monoclinic SiC₃O₈ (space group C2)
functional: r2SCAN meta-GGA
V/N: 9 Å³ per atom

rock-salt tin arsenide, neutral Sn_As defect, supercell size: 32 atoms, chemical potential limit: As-rich
functional: SCAN
formation energy: 0.5 eV

δ-AuSn (space group P6₃/mmc), neutral Vac_Sn defect, supercell size: 32 atoms, chemical potential limit: Sn-rich
functional: DFT (PBEsol)
remark: doubtful
formation energy: 1.6 eV

monoclinic NbW₂Si₆(001) (space group C2/m), slab thickness = 9.0 Å
functional: DFT (PBE)
mean NN distance: 2.541 Å
slab thickness d between the centres of the outermost atoms: 8.149 Å
shortest nearest-neighbor distance: 2.455 Å

tetragonal SnSi₂ (space group I4/mmm)
functional: DFT (PBEsol)
lattice constant a: 3.313 Å
c: 10.22 Å
theoretical density: 5.174 g/cc
mean NN distance: 2.687 Å
shortest nearest-neighbor distance: 2.520 Å

tetragonal Ti₅AlI₂ (space group I4/mmm)
functional: PBE+D3(BJ)
ΔHf: -0.4 eV per atom

orthorhombic HfZrN (space group Pmn2₁)
functional: DFT-LDA
mean density of states in a window of roughly ±0.4 eV centred on EF: 0.487 states/eV per atom

rhombohedral ordered Ga₀.₅Al₀.₅P (space group R3m), neutral Ga_P defect (next to 3 Al and 1 Ga), 28 atoms per supercell
functional: DFT (PBEsol)
cell spin magnetic moment: 2.001 Bohr magnetons
maximum local spin moment: 0.339 Bohr magnetons

Mn2SbPSe6 (space group R3), sheet, 1 layer
functional: rVV10
ΔHf: -0.1 eV per atom

trigonal WSiC₂ (space group P3m1), In_W defect (site 2 of 2), 12.5% In substitution
functional: rVV10
mean density of states in a window of roughly ±0.4 eV centred on EF: 0.354 states/eV per atom

orthorhombic ordered Ta₀.₅Nb₀.₅P (space group Imm2)
functional: DFT (PBE)
V/N: 16 Å³ per atom

cubic CuAl₅S₈ (space group F4̄3m), neutral Vac_Al defect (6-fold site), vs. pure elements, 28 atoms/cell
functional: PBE+D3
remark: doubtful: it includes the strain energy of another functional's geometry
formation energy: 5.1 eV

trigonal Ge₃C(112̄0) (space group P3m1), slab thickness = 5.4 Å
functional: DFT (PBE)
remark: doubtful: it includes the strain energy of another functional's geometry
surface energy σ: 0.5 J m⁻²

ZrTiC2 (space group R-3m), (11-20) surface, 6.4 Å film
functional: PET-OMAD-S (machine-learned potential)
surface energy σ: 3.4 J m⁻²

monoclinic TiSnS₄ (space group P2/m), two-dimensional structure, 2 layers thick
functional: PBE+D3(BJ)
remark: doubtful
mean density of states in a window of roughly ±0.2 eV centred on EF: 0.122 states/eV per atom

monoclinic ordered MgHf₀.₅Zr₀.₅TiO₅ (space group Cm)
functional: SCAN
remark: doubtful: it includes the strain energy of another functional's geometry
formation energy referenced to the Amm2 phases of MgZrTiO₅ and MgHfTiO₅: 0.149 meV atom⁻¹

orthorhombic ordered AlTa₀.₂₅Nb₀.₇₅O₄ (space group Immm)
functional: HSEsol
calculated largest energy gap near the Fermi level: 2.922 eV
calculated gap between the highest occupied and lowest unoccupied levels: 2.922 eV

monoclinic ordered Hf₀.₅Zr₀.₅Se₂ (space group C2/m), two-dimensional structure, 1 layer thick
functional: DFT-LDA
IP: 5.7 eV

tetragonal CoNiCu₂ (space group I4̄m2)
functional: EAM (force field)
remark: without LO-TO splitting
top zone-centre optical mode: 301 1/cm

monoclinic Cu₂PbO₂ (space group C2/c), Zn_Cu defect (site 2 of 2), 12.5% Zn substitution
functional: DFT-LDA
calculated largest energy gap near the Fermi level: 0.419 eV
calculated gap between the highest occupied and lowest unoccupied levels: 0.000 eV
experiment: undoped Cu2PbO2 (C2/c): band gap = 1.7 eV (powder, optical measurement)

orthorhombic ordered Sc₀.₄In₀.₄Al₀.₂N (space group Imm2)
functional: DFT (PBE)
average electron effective mass: 0.47 m_0

monoclinic Nb₂AsN (space group Pc)
functional: DFT (PBE)
mean density of states in a window of roughly ±0.4 eV centred on EF: 0.371 states/eV per atom
formation energy referenced to the I41md phases of NbN and NbAs: 375.8 meV atom⁻¹

monoclinic YSc₄InN₆ (space group Cm), Ti_Sc defect (site 3 of 4), 1 out of 8
functional: PET-OMat-S (machine-learned potential)
ΔE_sub: 0.8 eV

InS (space group C2/m), sheet, 5 layers
functional: r²SCAN+D4
average electron effective mass: 0.31 m_0